crystal	symmetry	measured	theory	volume [Å³/atom]
Sr-Ag-In compound Sr3Ag13In2	Cmmm, #65	-	r2SCAN	22.4
cubic GaMo4S8	-	volume 17.77 Å³/atom (diffraction)	r2SCAN	18.1
GdAg3	Pm-3m	-	r2SCAN	21.3
Gd5Cu10Ge3Si7	I4mm, #107	-	r²SCAN+rVV10	15.9
LiB3O5	P2_1, #4	LiB3O5 (Pna21): volume 8.91 Å³/atom (273 K, diffraction)	PBE	7.5
LiNdS2 (lithium neodymium sulfide)	R-3m, #166	-	r2SCAN	22.2
KMg(CO3)(HCO3)·H2O	P1, #1	-	PBE0	10.4
TaOF3	Immm, #71	-	r²SCAN+rVV10	12.6
As2SO6	P21212	volume 14.12 Å³/atom (diffraction)	r²SCAN+rVV10	13.9
MnCrTe2 (manganese chromium telluride)	Pmma, #51	-	PBE	23.1
Hf3Zr3N8	R3	-	r²SCAN+rVV10	10.8
La-Mg-Zn compound LaMgZn2	Cmcm, #63	-	r2SCAN	23.0
Cs18Cu5O6Te6	P-1	-	r2SCAN	41.0
CaGdAlO4 (calcium gadolinium aluminum oxide)	C2/m, #12	-	PBE	11.7
W6Co7	R-3m	-	PBE	12.8
NaLiGeS3	P2_1, #4	-	r²SCAN+rVV10	22.2
LiMnVF6 (lithium manganese vanadium fluoride)	P4_2nm, #102	volume 11.72 Å³/atom (293 K, diffraction)	r²SCAN+rVV10	11.4
Mo-Re-Ni compound MoRe4Ni3	Amm2, #38	-	r2SCAN	13.2
V5O4(PO4)2	P-1, #2	-	r2SCAN	10.2
Ac2CoMnO6	P63mc	-	r²SCAN+U	12.5
Be2CoO3 (beryllium cobalt oxide)	Cmc2_1, #36	-	r²SCAN+U	8.2
La-Pt-In compound La2Pt2In	P4/mbm, #127	-	r2SCAN	24.8
Mg2B2O5	P-1	volume 9.52 Å³/atom (296 K, diffraction)	PBE0	9.5
Cd2P2O7	C2/m	Cd2P2O7 (P-1): volume 12.12 Å³/atom (292 K, diffraction)	r²SCAN+U	12.5
NaCu3TiSe4 (sodium copper titanium selenide)	P-43m, #215	-	r2SCAN	22.4
Rb2PbF6 (rubidium lead fluoride)	Cmcm, #63	-	r²SCAN+rVV10	15.9
Th2TaVN6 (thorium tantalum vanadium nitride)	P2_1/c, #14	-	r2SCAN	12.3
Eu-In compound EuIn2	Cmmm, #65	EuIn2 (P63/mmc): volume 28.11 Å³/atom (diffraction)	PBE	28.1
BiGaTe2Se	P3m1, #156	-	HSE06+D3	29.9
PtBTe3	R-3	-	r²SCAN+rVV10	24.1
Be3H4ClF	P1	-	r2SCAN	11.7
LiNbO3 (lithium niobium oxide)	R-3c, #167	LiNbO3 (R3c): volume 10.62 Å³/atom (diffraction)	PBE	12.0